Calculated properties

When the Ca-Mg-Pd-Al compound Ca$_2$MgPd$_4$Al$_3$ in P$\bar{4}$m2, tetragonal is calculated with MACE-MPA-0 (machine-learned potential), the formation enthalpy is -0.76 eV atom⁻¹.

We ran HSE06 on the lithium strontium copper oxide LiSr$_2$CuO$_4$ in P4/mmm, tetragonal and found that its electron effective mass is 1.12 m_e.

We ran LDA on the zirconium nickel silicide ZrNi$_2$Si$_2$ in I4/mmm, tetragonal ((100) plane strained biaxially by -2%) and found that its N(E) within ~0.2 eV of E$_F$ is 0.533 states/eV per atom.

We ran r2SCAN on the Cr-Co-Fe compound CrCoFe$_6$ in I4/mmm, tetragonal (remark: doubtful) and found that its N(E) within ~0.2 eV of E$_F$ is 0.672 states/eV per atom, its spin polarization near the Fermi level is -0.49 %, its isotropic shear modulus μ (Hill approximation) is 79.88 GPa, its Young's modulus E in the Hill approximation is 204.5 GPa, its max. atomic spin moment m$_s$ is 2.826 μ_B and its m$_L$ (most magnetic element) is 0.044 μ_B.

When Pt$_2$PSb$_2$Cl in P2$_1$, monoclinic is calculated with PET-OMat-S (machine-learned potential), the formation enthalpy is -0.41 eV atom⁻¹.

When the rubidium ruthenium iodide Rb$_2$RuI$_6$ in Fm$\bar{3}$m, cubic is calculated with r2SCAN, the max. atomic spin moment m$_s$ is 1.449 μ_B.

When In7Te10 in R32 (at 4.5 GPa) is calculated with HSE06, the calculated E$_g$ is 1.57 eV.

We ran r2SCAN on Nb$_5$Se$_3$S in Cm, monoclinic and found that its mean atomic volume is 18.5 Å³/atom.

When HgCu$_3$S$_3$Te in P3m1, trigonal is calculated with HSE06, the calculated E$_g$ is 0.00 eV.

When InAl$_2$GaSb$_3$As in Pm, monoclinic ((001) plane strained biaxially by +2%) is calculated with PBEsol+D3(BJ), the calculated E$_g$ is 0.00 eV.

We ran SCAN+rVV10 on the Ni-W compound NiW in Pm$\bar{3}$m, cubic and found that its formation enthalpy is 0.41 eV atom⁻¹.

We ran PBEsol on TiGeO$_4$ in I$\bar{4}$m2, tetragonal and found that its isotropic shear modulus μ (Hill approximation) is 69.85 GPa, its Young's modulus E in the Hill approximation is 187.0 GPa, its stiffness matrix element C11 is 349.5 GPa, its stiffness matrix element C12 is 110.5 GPa and its stiffness matrix element C13 is 145.0 GPa.

When the beryllium selenide BeSe$_2$ in P6$_3$/mmc, hexagonal (under an applied pressure of 2 GPa) is calculated with HSE06, the mean atomic volume is 18.3 Å³/atom.

When Hf$_3$MoC$_2$N$_2$ in R$\bar{3}$m, rhombohedral is calculated with PBEsol+DMFT, the calculated E$_g$ is 0.00 eV.

When C$_{12}$H$_{16}$Cl$_2$CuN$_4$O$_8$ in P$\bar{1}$, triclinic is calculated with HSE06+D3(BJ), the magnetization M is 0.02 μB per atom.

We ran r2SCAN on the vanadium silver selenide V$_6$AgSe$_8$ in R$\bar{3}$, rhombohedral and found that its stiffness matrix element C33 is 187.4 GPa, its stiffness matrix element C44 is 14.30 GPa, its Hill-averaged Poisson ratio is 0.363, its polycrystalline longitudinal sound velocity is 4.064 km s⁻¹, its v$_t$ (polycrystal) is 1.885 km s⁻¹ and its Debye temperature derived from elastic moduli is 236.0 K.

When C$_2$Cl$_6$Se in P2$_1$/m, monoclinic (under an applied pressure of 3 GPa) is calculated with B3LYP, the calculated E$_g$ is 2.64 eV.

We ran MS0 on Cs2HgF6 in Fm-3m and found that its mean atomic volume is 21.4 Å³/atom.

We ran vdW-DF-C09 on Si$_5$C$_3$ in P$\bar{4}$m2, tetragonal (under an applied pressure of 3 GPa) and found that its mean atomic volume is 11.9 Å³/atom.

When the barium hafnium tin oxide Ba$_3$HfSnO$_7$ in I4mm, tetragonal is calculated with r2SCAN, the electron effective mass is 0.53 m_e.

We ran HSE06 on B$_5$P$_2$AsSb$_2$ in P1, triclinic (P1-type order, 44% pairs of dissimilar atoms) and found that its mean atomic volume is 14.2 Å³/atom.

When the Ta-Cr compound TaCr$_5$ in Cmmm, orthorhombic is calculated with PET-OMat-S (machine-learned potential), the lowest optical-branch frequency at the BZ center (negative for an imaginary mode) is 139.0 1/cm.

We ran r2SCAN on the lead hafnium sulfide PbHfS$_3$ in R3c, rhombohedral ((0001) plane strained biaxially by -2.4%) and found that its mean atomic volume is 23.3 Å³/atom. When unstrained PbHfS3 (Pnma) is measured, the volume is 23.40 Å³/atom (diffraction).

When the zinc iridium germanide ZnIr$_2$Ge in Fm$\bar{3}$m, cubic is calculated with PBEsol, the unit-cell parameter a is 6.032 angstrom, the crystal density is 15.81 g/cc and the average nearest-neighbour interatomic distance is 2.612 angstrom.

We ran r²SCANh on arsenic(V) chloride (AsCl$_5$) in C2/m, monoclinic and found that its calculated direct band gap is 2.232 eV.

When the Li-Zn compound Li$_3$Zn in Fm$\bar{3}$m, cubic is calculated with r2SCAN, the stiffness matrix element C44 is 20.37 GPa and the Hill-averaged Poisson ratio is 0.343.

We ran LDA on PbRhF6 in R-3 (remark: doubtful: it includes the strain energy of another functional's geometry) and found that its formation enthalpy is -2.06 eV atom⁻¹.

We ran r2SCAN on the barium yttrium oxide Ba$_2$Y$_2$O$_5$ in P4/mmm, tetragonal and found that its mean atomic volume is 18.0 Å³/atom.

When the zirconium nickel zinc silicide ZrNiZnSi$_2$ in I$\bar{4}$m2, tetragonal is calculated with PBEsol, the formation enthalpy is -0.61 eV atom⁻¹.

We ran HSEsol on the Ba-Cd-Cu-Zn compound Ba$_8$Cd$_3$Cu$_3$Zn$_2$ in P1, triclinic and found that its calculated E$_g$ is 0.00 eV.

When the magnesium silver tin selenide MgAg$_2$SnSe$_4$ in I$\bar{4}$, tetragonal is calculated with PET-MAD-S 1.6 (machine-learned potential), the formation enthalpy is -0.59 eV atom⁻¹.

We ran LDA on the Hf-In compound Hf$_3$In$_2$ in R$\bar{3}$m, rhombohedral (under an applied pressure of 0.5 GPa) and found that its N(E) within ~0.2 eV of E$_F$ is 0.943 states/eV per atom.